* NiCu2SiO4 (P2/m), -1.6% uniaxial strain along [001]: AM05+U mean atomic volume 9.7 Å3/atom
* PtYMgGe2 (I-4m2): PET-OMat-S (machine-learned potential) mean atomic volume 19.0 Å3/atom
* AlTiN2 (I41/amd): LDA mean atomic volume 8.7 Å3/atom
* Mg2AuRh (Fm-3m): r²SCAN-L mean atomic volume 16.0 Å3/atom
* Ge3Si (P-4m2): Tersoff (force field) mean atomic volume 21.9 Å3/atom
* rock-salt InAs (Fm-3m), -4.5% uniaxial strain along [110]: r2SCAN mean atomic volume 22.6 Å3/atom [experiment: unstrained InAs (F-43m): volume = 27.79 Å³/atom (diffraction)]
* ZnIn3Ca (I4mm): BEEF-vdW mean atomic volume 26.7 Å3/atom
* V2Ba2Se2OF2 (I4/mmm), +1.5% uniaxial strain along [100]: HSE06 (remark: not the ground state) mean atomic volume 19.6 Å3/atom
* K7TaO6 (R3): optB88-vdW mean atomic volume 17.9 Å3/atom
* BiRb2SbO4 (C2), -3% uniaxial strain along [100]: optPBE-vdW mean atomic volume 21.5 Å3/atom
* Zn4YMg3 (P4/mmm): PET-OMAD-S (machine-learned potential) mean atomic volume 18.3 Å3/atom
* IrRbKCsH6 (F-43m): r2SCAN mean atomic volume 16.7 Å3/atom
* Al3GaN2As2 (Cmm2): HISS mean atomic volume 15.6 Å3/atom
* Y3SbBi2 (P-3m1): HSE06 mean atomic volume 30.8 Å3/atom
* CaRuZn (Imma): optB86b-vdW mean atomic volume 17.9 Å3/atom
* NbScSr2O6 (R-3): r²SCAN+D3(BJ)-ATM mean atomic volume 13.0 Å3/atom
* GeSi7 (I-42m), +3% biaxial strain in the (001) plane: PBEsol mean atomic volume 21.0 Å3/atom
* Ba2SrPbTeS3 (Pm): r2SCAN mean atomic volume 32.7 Å3/atom
* ZrS2 (R-3m), +1.5% biaxial strain in the (0001) plane: MACE-MPA-0+D3(BJ) (machine-learned potential) mean atomic volume 23.2 Å3/atom
* Sc2O2Te (P-3m1): r2SCAN mean atomic volume 15.9 Å3/atom
* PbAl4 (I4/m): r2SCAN mean atomic volume 19.6 Å3/atom
* Cd2Zn2SeTe3 (R3m): PBEsol mean atomic volume 29.5 Å3/atom
* Pt2Si2S3O3 (Cm): r²SCAN+rVV10 mean atomic volume 16.4 Å3/atom
* ceria (cerium(IV) oxide), +1.5% biaxial strain in the (111) plane: r2SCAN mean atomic volume 13.6 Å3/atom [experiment: unstrained CeO2 (Fm-3m): volume = 13.18 Å³/atom (298 K, diffraction)]